Calculated properties

Within r²SCAN+U, gamma-Fe2WO6 is found to have a theoretical Eg of 2.04 eV.

Within HSE06, orthorhombic SnS [Pnma] is found to have a theoretical Eg of 1.19 eV. Experimentally, it has a band gap of 1.16 eV (orthorhombic (GeS-type, Pnma), single crystal, 20 K, x-polarised optical absorption).

Ca2AgGaTe4 [I-42m] was studied in HSE06, where its theoretical Eg equals 2.15 eV.

Within HSE06, monoclinic Sn2P2Se6 [P21/c] is found to have a theoretical Eg of 1.71 eV. In experiments on it, the band gap is 1.73 eV (single crystal).

Within HSE06, triclinic BiZrO4 [P-1] is found to have a theoretical Eg of 2.10 eV.

Within G0W0 with spin-orbit coupling, rhombohedral Y3AlO6 [R-3] is found to have a theoretical Eg of 7.04 eV.

TiCu3Zn [Cmcm] was studied in r2SCAN, where its theoretical Eg equals 0.00 eV.

Within DD-r²SCANH with spin-orbit coupling, monoclinic CaBi4O9 [P2/c] is found to have a theoretical Eg of 2.51 eV.

Within HSE06, rhombohedral CdAl4Sb4S [R3m] is found to have a theoretical Eg of 1.35 eV.

Within HSE06, triclinic BiRuO5 [P1] is found to have a theoretical Eg of 1.07 eV.

monoclinic ordered CdSiAs0.5P1.5 [C2] was studied in an optimally tuned hybrid with spin-orbit coupling, where its theoretical Eg equals 1.96 eV.

8H-ZnS was studied in HSE06, where its theoretical Eg equals 3.30 eV. Measurements on it find a band gap of 3.83 eV (8H).